At the DFT-r2SCAN level, trigonal Cs2PuCl6 (dicesium hexachloroplutonate) (space group No. 164) shows an average volume per atom of 33 Å³/atom. Measurements on it find a volume of 32.26 Å³/atom (diffraction).
According to optB88-vdW, orthorhombic Ag2O3 (silver(III) oxide) (space group No. 43) (biaxial ε∥ = -3%, (100) plane) (remark: doubtful: it relaxed to a cell whose proportions differ from the given one's by over 8%) has an average volume per atom of 12 Å³/atom. As measured, unstrained Ag2O3 (Fdd2) has a volume of 12.36 Å³/atom (diffraction).
At the DFT-PBEsol level, tetragonal Fe5Ga2Ni (space group No. 139) (biaxial ε∥ = -1%, (100) plane) shows a net magnetization of 1.4 μ_B/atom.
According to DFT-PBEsol, CoMn8 (space group I4/mmm) (remark: not the ground state; doubtful) has a DOS near EF (about ±0.2 eV) of 1.570 states/eV per atom, a shear modulus (VRH average) of 139.8 GPa, a Hill-averaged Young's modulus of 364.7 GPa, an elastic constant C11 of 530.3 GPa, an elastic constant C12 of 146.7 GPa and an elastic constant C13 of 253.1 GPa.